* SeTe2 (space group P1), -1% biaxial strain in the (001) plane: LDA (remark: without LO-TO splitting) top optical phonon 162 cm-1
* Li<sub>2</sub>GeO<sub>3</sub> (space group #9): rigid-ion Morse (force field) (remark: without LO-TO splitting) top optical phonon 897 cm-1
* ordered GeS<sub>0.5</sub>Se<sub>1.5</sub> (space group #5): PET-OMat-S (machine-learned potential) (remark: without LO-TO splitting) top optical phonon 346 cm-1
* CdGeP<sub>2</sub> chalcopyrite: PET-OMAD-S (machine-learned potential) (remark: without LO-TO splitting) top optical phonon 373 cm-1
* Li<sub>2</sub>MgCl<sub>2</sub>Br<sub>2</sub> (space group #65): PBEsol+D3(BJ) (remark: without LO-TO splitting) top optical phonon 384 cm-1
* C40 VSi<sub>2</sub>: HSE06 (remark: without LO-TO splitting) top optical phonon 449 cm-1
* ordered Sr<sub>0.5</sub>Ca<sub>0.5</sub>HfN<sub>2</sub> (space group #99), +1.6% biaxial (001) strain at constant perpendicular cell length: GGA-PBEsol (remark: without LO-TO splitting) top optical phonon 732 cm-1
* MgYPdAu (space group #216): GGA-PBEsol (remark: without LO-TO splitting) top optical phonon 226 cm-1
* monoclinic BaCO<sub>3</sub>: PET-OMAD-S (machine-learned potential) (remark: without LO-TO splitting) top optical phonon 1407 cm-1; vs expt.: BaCO3 (Pnma): highest zone-centre phonon = 1520 cm⁻¹ (unpolarised Raman)
* CdSc<sub>2</sub>ZrO (space group #123): HSE06 (remark: without LO-TO splitting) top optical phonon 488 cm-1
* GaAl<sub>2</sub>N<sub>3</sub> (space group #119), under biaxial strain of -1% in the (001) plane: GGA-PBEsol (remark: without LO-TO splitting) top optical phonon 780 cm-1
* Ba<sub>2</sub>ZrSnO<sub>6</sub> (space group #225): GGA-PBEsol (remark: without LO-TO splitting) top optical phonon 767 cm-1